First-principles data

Q: What does PBEsol give for LaAuOS [Cmme]?
A: The volume is 18.8 Å³/atom.

Task: estimate the PET-OMat-S+D3(BJ) (machine-learned potential) result for gallium bismuth arsenide (Ga2BiAs) [P-4m2].
Answer: volume 27.4 Å³/atom

Task: estimate the SevenNet-l3i5 (machine-learned potential) result for Mg2SiGeO6 [C2/m].
Answer: volume 8.9 Å³/atom

Q: What does PBEsol give for intermetallic YCuAu2 [I4/mmm]?
A: The volume is 18.4 Å³/atom.

In experiments on SrCN2 (R-3m), the volume is 17.12 Å³/atom (293 K, diffraction).
Task: estimate the rev-vdW-DF2 result for beta-SrCN2 [R-3m].
Answer: volume 17.4 Å³/atom

Q: What does TPSS give for Sc3SiC [Pm-3m]?
A: The volume is 17.3 Å³/atom.

Task: estimate the r2SCAN+SOC result for intermetallic RuIn2 [Fddd] (pressure: 3 GPa).
Answer: volume 17.9 Å³/atom

Task: estimate the r2SCAN result for nickel platinum boride (Ni5PtB6) [Cm].
Answer: volume 9.2 Å³/atom

Q: What does HSE06 give for intermetallic CaMg2Zn3 [P4/mmm]?
A: The volume is 20.3 Å³/atom.

When CrGa (R-3m) is measured, the volume is 13.78 Å³/atom (diffraction).
Task: estimate the HSE06 result for intermetallic CrGa [P2_13] (remark: not the ground state; doubtful).
Answer: volume 13.1 Å³/atom

Q: What does HSE06 give for Y6C2NO3 [C2/m]?
A: The volume is 14.8 Å³/atom.

Q: What does PBEsol give for SnGeSi [P-3m1] (+4.5% biaxial strain in the (0001) plane)?
A: The volume is 27.2 Å³/atom.

Task: estimate the sX-LDA result for ZrAgRb2OF5 [I4mm].
Answer: volume 16.7 Å³/atom

Q: What does optB88-vdW give for Rh2PtCu3 [Amm2]?
A: The volume is 13.4 Å³/atom.

Q: What does Stillinger-Weber (force field) give for Cd4Se2STe [Pm]?
A: The volume is 28.4 Å³/atom.

Experiment gives MgSiO3 (Pbca) a volume of 10.41 Å³/atom (diffraction).
Task: estimate the rigid-ion Morse (force field) result for high-pressure clinoenstatite (magnesium metasilicate).
Answer: volume 11.0 Å³/atom

Measurements on unstrained ScAuGe (P63mc) find a volume of 18.34 Å³/atom (diffraction).
Q: What does LDA give for scandium gold germanide (ScAuGe) [F-43m] (-0.8% strain applied along the [111] axis)?
A: The volume is 19.2 Å³/atom.

Task: estimate the PBEsol result for La4Ru4Si3Ge [I4mm].
Answer: volume 20.9 Å³/atom

Q: What does LDA give for intermetallic MgTiRhTl [F-43m]?
A: The volume is 16.4 Å³/atom.

Task: estimate the PET-OMat-S (machine-learned potential) result for indium aluminum nitride (In2Al3N5) [R-3m].
Answer: volume 10.2 Å³/atom

Task: estimate the LDA result for Cu2InGaSe2S2 [Fmm2].
Answer: volume 20.8 Å³/atom

Task: estimate the r2SCAN result for β-platinum(IV) oxide [Pnnm] (-4.5% strain applied along the [001] axis).
Answer: volume 10.6 Å³/atom

Task: estimate the OFR2 result for SrMgCu2Zn2 [P-3m1].
Answer: volume 18.9 Å³/atom

Q: What does BEEF-vdW give for Al5N2As3 [R3m]?
A: The volume is 18.0 Å³/atom.